Computed values

formula & symmetry & case & method & volume [Å3/atom] & lab value \\
\hline
cubic Ta & Fm$\bar{3}$m & - & MACE-MPA-0 (machine-learned potential) & 18.6 & Ta (P-421m): volume = 18.44 Å³/atom (295 K, diffraction) \\
tetragonal ordered Ga$_{0.4}$Al$_{0.6}$N & I$\bar{4}$m2 & under 6 GPa & CHGNet 0.3.0 (machine-learned potential) & 10.7 & - \\
tetragonal CoPt$_2$NiAl$_4$ & I4mm & biaxial ε$_∥$ = +2%, (001) plane & DFT-PBEsol & 13.1 & - \\
TaIrCoAl & P4mm & - & DFT-PBEsol & 13.5 & - \\
hexagonal Co$_6$AgNi & P$\bar{6}$m2 & - & DFT-PBEsol & 11.2 & - \\
orthorhombic TiSi$_2$O$_6$ & C222 & biaxial ε$_∥$ = -1.5%, (001) plane & DFT-PBEsol & 15.6 & - \\
rhombohedral ordered Mg$_{0.5}$Cd$_{0.5}$Ge$_{0.5}$Si$_{0.5}$O$_3$ & R3 & biaxial ε$_∥$ = -3%, (0001) plane & PET-MAD-S 1.6 (machine-learned potential) & 9.6 & - \\
RuAu4 & R-3m & - & SevenNet-0 (machine-learned potential) & 17.1 & - \\